DFT results

| compound | space group | case | lab value | method | remark | result |
|---|---|---|---|---|---|---|
| InAuPdGe | P3m1 | - | - | DFT (PBE) | - | density of states within about 0.2 eV of the Fermi level 0.408 states/eV per atom; mean Fermi velocity 8.103 10⁵ m/s |
| Heusler ScNi2Sn | Fm-3m | - | volume = 15.10 Å³/atom (diffraction) | PET-OMAD-S (machine-learned potential) | - | volume 15 Å³/atom |
| palladium | - | -2% (001) biaxial strain | - | PET-OMat-S (machine-learned potential) | - | energy relative to the unstrained cell 3.399 meV/atom; mean in-plane stress, positive in tension -1.884 GPa |
| zinc oxide | - | +0.75% (0001) biaxial strain | - | PET-OMat-S+D3(BJ) (machine-learned potential) | - | energy relative to the unstrained cell 0.869 meV/atom; mean in-plane stress, positive in tension 1.519 GPa |
| 3C-silicon carbide | F-43m | -2.4% [110] uniaxial strain | unstrained SiC (3C, F-43m): hole mass = 0.45 m_e | PBE+D3(BJ) | doubtful | hole mass (harmonic mean over directions) 0.512 m_e |
| MgInAlO4 | R3m | - | - | DFT (r2SCAN) | - | mean electron mass 0.33 m_e |
| CdPbS2 | P-4m2 | - | - | rev-vdW-DF2 | - | hole mass (harmonic mean over directions) 0.811 m_e |
| CsCl-type ScRu | - | - | - | DFT (PBEsol) | - | electron-phonon coupling constant λ 0.424; electrons' mean free path at 300 K 9.399 nm |
| 3R-copper indium oxide | - | - | a = 3.292, c = 17.388 Å (delafossite) | DFT (PBEsol) | - | lattice constant a 3.310 Å; lattice constant c 17.31 Å; density 6.380 g/cm³; mean distance to the nearest neighbour 1.915 Å; shortest distance from Cu to its first shell of neighbours 1.824 Å; longest distance from Cu to its first shell of neighbours 1.824 Å |
| hexagonal close-packed yttrium | - | - | - | DFT (PBEsol) | without LO-TO splitting | top optical phonon 157 cm-1 |
| Rb2NaRhF6 | Fm-3m | - | volume = 15.31 Å³/atom (diffraction) | PET-OMat-S (machine-learned potential) | - | volume 16 Å³/atom |
| magnesium oxide | - | - | band gap = 8.0 eV (rock-salt, approximate value) | HSE06@PBE | - | calculated smallest direct gap 6.509 eV |
| galena (lead sulfide) | Fm-3m | - | smallest direct gap = 0.41 eV (rocksalt, 300 K) | LAK | - | calculated smallest direct gap 1.253 eV |
| zircon (ZrSiO4) | - | at p = 5 GPa | ZrSiO4 (I41/amd) at ambient pressure: volume = 10.90 Å³/atom (diffraction) | DFT (PBEsol) | - | volume 11 Å³/atom |
| indium nitride | - | under biaxial strain of +4.5% in the (0001) plane, other dimensions fixed | - | DFT (PBEsol) | - | energy relative to the unstrained cell 54.93 meV/atom; mean in-plane stress, positive in tension 11.81 GPa |
| copper | - | -2.25% (001) biaxial strain | unstrained Cu (fc cubic, Fm-3m): density = 8.96 g/cm³ (293 K) | DFT (PBEsol) | - | density 9.495 g/cm³; mean distance to the nearest neighbour 2.462 Å; shortest distance from Cu to its first shell of neighbours 2.462 Å; longest distance from Cu to its first shell of neighbours 2.528 Å; strain normal to the (001) plane 2.912 % |
| rock-salt calcium sulfide | Fm-3m | - | - | DFT (PBEsol) | - | shear modulus (Hill average) 41.92 GPa; Young's modulus (Hill average) 102.5 GPa; elastic constant C11 139.0 GPa; elastic constant C12 23.02 GPa; elastic constant C44 33.67 GPa |
| fluorite CdF2 | Fm-3m | -3% uniaxial strain along [001] | unstrained CdF2 (Fm-3m): volume = 13.03 Å³/atom (diffraction) | PET-MAD-S 1.6 (machine-learned potential) | - | volume 13 Å³/atom |
| B11 TiAu | P4/nmm | - | - | DFT (PBEsol) | - | density of states within about 0.2 eV of the Fermi level 0.511 states/eV per atom; mean Fermi velocity 4.024 10⁵ m/s; Drude plasma energy (mean over directions) 4.006 eV; Drude plasma energy (in the basal plane) 4.412 eV; Drude plasma energy (along c) 3.035 eV; resistivity times mean free path, ρλ (mean over directions) 13.86 10⁻¹⁶ Ω m² |
| CsCl-type LuAu | - | - | - | DFT (r2SCAN) | - | bulk modulus 106 GPa |
| Ru2Cu | P-3m1 | - | - | DFT (PBEsol) | - | bulk modulus 256 GPa |
| zinc silicon nitride | R3m | +1.5% (11-20) biaxial strain | - | DFT (PBEsol) | - | volume 11 Å³/atom |
| bcc tantalum | - | - | volume = 18.06 Å³/atom (diffraction) | DFT (PBEsol) | - | volume 18 Å³/atom |
| B2 cobalt aluminide | - | +0.75% [110] uniaxial strain | - | BLYP | - | lowest optical phonon at the zone centre (negative if imaginary) 284.0 cm⁻¹ |